trigonal Mo4Ti2Nb3 (No. 164) by DFT-PBEsol -> lowest optical phonon at the zone centre (negative if imaginary) 115.7 cm⁻¹, resistivity from phonons at 300 K (in the basal plane) 25.72 μΩ cm, resistivity from phonons at 300 K (along c) 27.42 μΩ cm, electron-phonon coupling constant λ 0.646, electrons' mean free path at 300 K 3.464 nm
rhombohedral In2YCsI6 (No. 146) by DFT-r2SCAN -> hole mass (harmonic mean over directions) 0.673 m_e, highest zone-centre vibration of the computed cell 150.9 cm⁻¹
monoclinic ordered Ba0.2Sr0.8O (No. 12) by DFT (LDA) -> volume 17 Å³ per atom
orthorhombic Ag3W (No. 47) by optB86b-vdW -> calculated band gap 0.0 eV
gamma-Sr2GeSe4, biaxial ε_∥ = -2.25%, (001) plane by DFT-PBEsol -> volume 27 Å³ per atom [expt.: unstrained Sr2GeSe4 (Ama2): volume = 28.70 Å³/atom (diffraction)]
monoclinic In3Y6PN2 (No. 12) by PET-OMat-S (machine-learned potential) (remark: without LO-TO splitting) -> top optical phonon 373 cm⁻¹
BaLaZn2Sn2 (P-3m1) by PET-OMat-S (machine-learned potential) -> elastic constant C44 26.51 GPa, Poisson's ratio (Hill average) 0.232, longitudinal speed of sound in a polycrystal 3.593 km/s, transverse speed of sound in a polycrystal 2.122 km/s, elastic Debye temperature 226.6 K
rhombohedral WTa2B6 (No. 166) by DFT-PBEsol -> density of states within about 0.2 eV of the Fermi level 0.395 states/eV per atom, shear modulus (Hill average) 185.0 GPa, Young's modulus (Hill average) 465.4 GPa, elastic constant C11 610.4 GPa, elastic constant C12 164.0 GPa, elastic constant C13 234.9 GPa
hexagonal RbBrF2 (No. 194) by DFT-PBEsol -> hole mass (harmonic mean over directions) 2.713 m_e, elastic constant C11 20.90 GPa, elastic constant C12 11.35 GPa, elastic constant C13 12.77 GPa, elastic constant C33 23.00 GPa
Ca2AlGaSb2O10 (C2) by DFT-PBEsol -> mean electron mass 0.38 electron masses
monoclinic ordered Cd0.25Hg0.75O (No. 6), biaxial ε_∥ = +1%, (010) plane by HSEsol+SOC -> calculated smallest direct gap 2.003 eV
W2Se3Te (P3m1), +3% biaxial strain in the (0001) plane, other dimensions held by optB88-vdW -> energy relative to the unstrained cell 24.34 meV/atom, mean in-plane stress, positive in tension 5.367 GPa